First-principles data

Sr2SiO4 [Pnma, orthorhombic]
functional: r²SCAN, Reuss's bound at 300 K
Reuss bulk modulus at 300 K by r2SCAN: 77.1 GPa

TbB3O6 [Ibam, orthorhombic]
functional: r²SCAN, Reuss's bound at 300 K
Reuss bulk modulus at 300 K by r2SCAN: 147.0 GPa

BeGaBO4 [R3]
functional: r²SCAN, Reuss's bound at 300 K
Reuss bulk modulus at 300 K by r2SCAN: 196.9 GPa

Al12Ta5Ti3Hf8 [P6mm, hexagonal]
functional: r²SCAN, Reuss's bound at 300 K
Reuss bulk modulus at 300 K by r2SCAN: 136.4 GPa

ZnCu3Mg2 [P6_3/mmc, hexagonal]
functional: r²SCAN, Reuss's bound at 300 K
Reuss bulk modulus at 300 K by r2SCAN: 91.3 GPa

NiLaC [P4_2/mmc, tetragonal]
functional: r²SCAN, Reuss's bound at 300 K
Reuss bulk modulus at 300 K by r2SCAN: 117.8 GPa

alumotantite (TaAlO4)
functional: r²SCAN, Reuss's bound at 300 K
Reuss bulk modulus at 300 K by r2SCAN: 255.0 GPa

BeLi6O4 [Pmmn, orthorhombic]
functional: r²SCAN, Reuss's bound at 300 K
Reuss bulk modulus at 300 K by r2SCAN: 80.1 GPa

zinc-blende MnSe [F-43m]
functional: r²SCAN, Reuss's bound at 300 K
Reuss bulk modulus at 300 K by r2SCAN: 51.4 GPa

Lu2Si2O7 [C2/m, monoclinic]
functional: r²SCAN, Reuss's bound at 300 K
Reuss bulk modulus at 300 K by r2SCAN: 154.7 GPa

VZrCr2O6 [R3, rhombohedral]
functional: r²SCAN, Reuss's bound at 300 K
Reuss bulk modulus at 300 K by r2SCAN: 200.7 GPa

B20 RuSi
functional: r²SCAN, Reuss's bound at 300 K
Reuss bulk modulus at 300 K by r2SCAN: 215.5 GPa

LaSbSiO6 [P312]
functional: r²SCAN, Reuss's bound at 300 K
Reuss bulk modulus at 300 K by r2SCAN: 156.1 GPa

C40 TaSi2 [P6_222, hexagonal]
functional: r²SCAN, Reuss's bound at 300 K
Reuss bulk modulus at 300 K by r2SCAN: 188.3 GPa
experimental value: bulk modulus = 192.5 GPa (295 K, resonant ultrasound spectroscopy)

ZnNi3 [Pm-3m, cubic]
functional: r²SCAN, Reuss's bound at 300 K
Reuss bulk modulus at 300 K by r2SCAN: 181.9 GPa

AlB2-type YB2
functional: r²SCAN, Reuss's bound at 300 K
Reuss bulk modulus at 300 K by r2SCAN: 161.2 GPa

Ga2InScS6 [P3_1, trigonal]
functional: r²SCAN, Reuss's bound at 300 K
Reuss bulk modulus at 300 K by r2SCAN: 28.0 GPa

Cr3V3C [Fd-3m, cubic]
functional: r²SCAN, Reuss's bound at 300 K
Reuss bulk modulus at 300 K by r2SCAN: 249.4 GPa

calcite-type LuBO3
functional: r²SCAN, Reuss's bound at 300 K
Reuss bulk modulus at 300 K by r2SCAN: 150.2 GPa

Li4ZnP2 [I212121]
functional: r²SCAN+rVV10, Reuss's bound at 300 K
Reuss bulk modulus at 300 K by r2SCAN: 46.5 GPa

ScAlO3 [Pbcn]
functional: r²SCAN, Reuss's bound at 300 K
Reuss bulk modulus at 300 K by r2SCAN: 144.9 GPa
experimental value: ScAlO3 (orthorhombic perovskite, Pnma): bulk modulus = 232 GPa (298 K)

NaC4 [Immm, orthorhombic]
functional: r²SCAN+rVV10, Reuss's bound at 300 K
Reuss bulk modulus at 300 K by r2SCAN: 14.1 GPa

L12 Ni3Ge
functional: r²SCAN, Reuss's bound at 300 K
Reuss bulk modulus at 300 K by r2SCAN: 203.2 GPa

Ir3NiLa2 [R-3m, rhombohedral]
functional: r²SCAN, Reuss's bound at 300 K
Reuss bulk modulus at 300 K by r2SCAN: 159.9 GPa